DFT results

formula	symmetry	system	functional	remark	computed VBM–CBM gap [eV]	measured
Zn₂MgSe₃	Imm2, orthorhombic	+4.5% uniaxial strain along [001], other dimensions held	GGA-PBEsol	-	1.4	-
sigma-Ni2P2O7	P21/c	-	HSEsol	not the ground state	4.9	-
Pb₂SeTe	R-3m, rhombohedral	-	GGA-PBEsol	-	0.4	PbSe0.5Te0.5 (alloy, Fm-3m): band gap 0.3 eV (300 K, optical gap)
TiAl₂SrO₆	P4/mmm, tetragonal	on the lattice of SrAl2ZrO6	GGA-PBE	-	0.4	-
TiGeO₄	Pmn2₁, orthorhombic	-	GGA-PBEsol	-	1.6	-
beta-Ge3N4	P63/m	-1.2% biaxial strain in the (0001) plane	GGA-PBEsol	-	2.3	-
Ba₅OSe₄	I4/mmm, tetragonal	-	GGA-PBEsol	-	1.3	-
Co₂Hf	Fd-3m, cubic	-	revTPSS	-	0.0	-
NiTaSi	F-43m, cubic	on the lattice of VNiSi	revPBE	-	0.0	-
InAl2P2As	I-4m2	-	r²SCAN	-	1.9	-
rhombohedral gallium trifluoride	-	on the lattice of AlF3	HSE	-	7.8	unstrained GaF3 (R-3c): band gap 9.8 eV
MoNbSnSe₆	P3m1, trigonal	at 4 GPa	GGA-PBE	-	0.0	-
AlGaS₃	Cc, monoclinic	-	PBE0@PBE	-	4.1	-
Ni₃IrSi₈	P4/mmm, tetragonal	-	GGA-PBEsol	-	0.0	-
Al₂PAs	F-43m, cubic	-	HSE06@PBE	-	2.1	-
LaLuAl2O6	P-3m1	at 6 GPa	GGA-PBEsol	-	3.4	-